formula	space group	experiment	functional	remark	ω_max(Γ) [cm⁻¹]
PbF₂	Fm-3m	highest zone-centre phonon = 257 cm⁻¹ (300 K, Raman scattering)	PBE	without LO-TO splitting	236
CdSiP₂ chalcopyrite	-	-	r²SCAN+rVV10	without LO-TO splitting	483
xenotime YPO₄	-	highest zone-centre phonon = 1056 cm⁻¹ (295 K, micro-Raman)	r²SCAN0	without LO-TO splitting	1099
spinel ZnFe₂O₄	Fd-3m	highest zone-centre phonon = 647 cm⁻¹ (spinel, 300 K, Raman spectroscopy)	r²SCAN+U, harmonic	without LO-TO splitting	663